{"compound": "Hf2NbCr2C5", "space_group": "R3m, #160", "system": "in the ferromagnetic phase", "method": "DFT (PBE)", "net spin moment [μB per atom]": 0.3}
{"compound": "AgNO2", "space_group": "Imm2, #44", "system": "uniaxial strain ∥ [100]: -1.2%", "method": "GW (G0W0 from PBE)", "theoretical lowest direct band-gap energy E_dir [eV]": 3.498}
{"compound": "SnGe2SiO8", "space_group": "C2, #5", "method": "PBE+D3(BJ)", "conduction-band effective mass [m₀]": 0.54}
{"compound": "Ba4ScSbTa2O12", "space_group": "P4/mmm", "system": "+2% uniaxial strain along [110], other dimensions held", "method": "DFT (PBEsol)", "D(E) averaged from about 0.4 eV below to about 0.4 eV above EF [states/eV per atom]": 0.122, "uniaxial stress (tension positive) [GPa]": 5.519}
{"compound": "NbW2MoSe8", "space_group": "Pmm2, #25", "system": "(010) in-plane biaxial strain of -1.5%", "method": "DFT (PBE)", "remark": "doubtful: the average over energy may be far from the value at the Fermi level itself, and can even change the other way", "D(E) averaged from about 0.4 eV below to about 0.4 eV above EF [states/eV per atom]": 0.263}
{"compound": "TlSe-type TlS", "measured": "formation enthalpy = -52.72 kJ/mol (298 K)", "method": "WC", "remark": "doubtful: it includes the strain energy of another functional's geometry", "enthalpy of formation [eV/atom]": -0.2}
{"compound": "FeAl", "space_group": "Pm-3m, #221", "system": "+2% (110) biaxial strain, out-of-plane dimension fixed", "measured": "unstrained FeAl (Pm-3m): ordered moment = 0 μB (for Fe)", "method": "DFT (PBE)", "D(E) averaged from about 0.2 eV below to about 0.2 eV above EF [states/eV per atom]": 1.127, "mean Fermi speed [10⁵ m/s]": 3.017, "spin polarization P close to the Fermi level [%]": -75.71, "highest spin moment of any atom [μ_B]": 0.754}
{"compound": "PbTiO3", "space_group": "R3m, #160", "measured": "PbTiO3 (tetragonal perovskite, P4mm): highest zone-centre phonon = 626.8 cm⁻¹ (ceramic, 300 K, unpolarised Raman)", "method": "MACE-MPA-0 (machine-learned potential)", "remark": "without LO-TO splitting", "top zone-centre optical mode [cm-1]": 571}
{"compound": "LiH", "space_group": "Fm-3m, #225", "system": "uniaxial strain ∥ [110]: +3%", "method": "DFT (PBE)", "strain energy Es [meV/atom]": 1.680, "uniaxial stress (tension positive) [GPa]": 2.597}
{"compound": "PtMoS4", "space_group": "P-3m1, #164", "method": "GFN1-xTB (tight binding)", "remark": "doubtful: it relaxed to a cell whose proportions differ from the given one's by over 8%", "B0 [GPa]": 50}
{"compound": "CuMgS2", "space_group": "P-4m2, #115", "method": "DFT (PBE)", "remark": "without LO-TO splitting", "top zone-centre optical mode [cm-1]": 338}
{"compound": "PtSnWS6", "space_group": "P3m1, #156", "method": "DFT-LDA", "remark": "doubtful: it includes the strain energy of another functional's geometry", "enthalpy of formation [eV/atom]": -0.5}
{"compound": "NbWO4", "space_group": "Cmmm", "system": "-2.4% uniaxial strain along [100]", "method": "DFT (PBE)", "maximum distance from Nb to its first-shell neighbors [Å]": 2.057, "average transverse strain [%]": 0.525}
{"compound": "AuTlTe2", "space_group": "I-4m2, #119", "system": "-2.25% (001) biaxial strain, out-of-plane dimension fixed", "method": "MACE-MPA-0 (machine-learned potential)", "remark": "without LO-TO splitting", "top zone-centre optical mode [cm-1]": 118}
{"compound": "InSe", "system": "sheet", "method": "PBE+D2", "theoretical band-gap energy [eV]": 2.0}
{"compound": "P-AuBr", "method": "GW (G0W0 from PBE)", "theoretical lowest direct band-gap energy E_dir [eV]": 2.546}
{"compound": "Li2MoF6", "space_group": "P42/mnm", "method": "PBEsol0", "highest spin moment of any atom [μ_B]": 1.110}
{"compound": "LaRhSi3", "space_group": "I4mm, #107", "method": "rSCAN", "remark": "doubtful: it includes the strain energy of another functional's geometry", "enthalpy of formation [eV/atom]": -0.9}
{"compound": "Bi-II", "method": "r2SCAN meta-GGA", "remark": "doubtful", "mean Fermi speed [10⁵ m/s]": 11.40}
{"compound": "monoclinic WO3", "space_group": "P21/c", "system": "-1.6% uniaxial strain along [100]", "measured": "unstrained WO3 (P21/c): volume = 13.24 Å³/atom (diffraction)", "method": "PET-OMAD-S (machine-learned potential)", "average volume per atom [Å³/atom]": 14}
{"compound": "Mg2GeO4", "space_group": "P-3m1, #164", "measured": "Mg2GeO4 (spinel, Fd-3m): optical gap = 5.1 eV (film, spectroscopic ellipsometry)", "method": "PBE0", "theoretical lowest direct band-gap energy E_dir [eV]": 6.064}
{"compound": "ZrCo2", "space_group": "Fd-3m, #227", "method": "DFT-LDA", "D(E) averaged from about 0.2 eV below to about 0.2 eV above EF [states/eV per atom]": 1.167}
{"compound": "CoNiSi4", "space_group": "P4/mmm, #123", "system": "(001) in-plane biaxial strain of +1.5%", "method": "WC", "D(E) averaged from about 0.2 eV below to about 0.2 eV above EF [states/eV per atom]": 0.194}
{"compound": "MoWN2", "space_group": "Imm2, #44", "method": "PET-OMat-S (machine-learned potential)", "enthalpy of formation [eV/atom]": -0.3}
{"compound": "CuIn2", "space_group": "Amm2, #38", "system": "pressure: 0.5 GPa", "method": "PET-OMAD-S (machine-learned potential)", "average volume per atom [Å³/atom]": 21}
{"compound": "Pt7Ni", "space_group": "P2/m, #10", "method": "MACE-MPA-0 (machine-learned potential)", "G_VRH [GPa]": 61.55, "E_Hill [GPa]": 170.5, "Poisson's ratio (Voigt–Reuss–Hill average)": 0.385, "longitudinal wave velocity of the polycrystalline aggregate [km/s]": 4.117, "S-wave velocity of the polycrystalline material [km/s]": 1.780, "Debye characteristic temperature from elastic data [K]": 241.6}
{"compound": "NbTi3O8", "space_group": "Pmm2, #25", "system": "(010) in-plane biaxial strain of -1.2%", "method": "r2SCAN meta-GGA", "remark": "doubtful", "D(E) averaged from about 0.4 eV below to about 0.4 eV above EF [states/eV per atom]": 0.317}
{"compound": "InAlBi2", "space_group": "R-3m, #166", "method": "DFT-LDA", "enthalpy of formation [eV/atom]": 0.1}
{"compound": "Pb2In", "space_group": "I4/mmm, #139", "method": "PET-MAD-S 1.6 (machine-learned potential)", "elastic stiffness coefficient c11 [GPa]": 33.56, "elastic stiffness coefficient c12 [GPa]": 44.42, "elastic stiffness coefficient c13 [GPa]": 36.66, "elastic stiffness coefficient c33 [GPa]": 60.92, "elastic stiffness coefficient c44 [GPa]": 8.93}
{"compound": "GeSn3O8", "space_group": "Pmmm, #47", "method": "DFT (PBE)", "reciprocal of the direction-averaged inverse hole effective mass [m₀]": 1.596}
{"compound": "MnFeCo3Ni3", "space_group": "P-4m2, #115", "system": "(001) in-plane biaxial strain of -3%", "method": "r2SCAN meta-GGA", "a-axis lattice constant [Å]": 3.401, "c lattice constant [Å]": 7.530, "crystallographic density Dx [g cm⁻³]": 8.839, "average nearest-neighbor distance ⟨dNN⟩ [Å]": 2.405, "shortest Co nearest-neighbour distance [Å]": 2.405, "maximum distance from Co to its first-shell neighbors [Å]": 2.561}
{"compound": "brucite-type H2CoO2", "system": "(0001) in-plane biaxial strain of +1.6%", "method": "r2SCAN meta-GGA", "remark": "doubtful: the average over energy may be far from the value at the Fermi level itself, and can even change the other way", "D(E) averaged from about 0.2 eV below to about 0.2 eV above EF [states/eV per atom]": 1.033}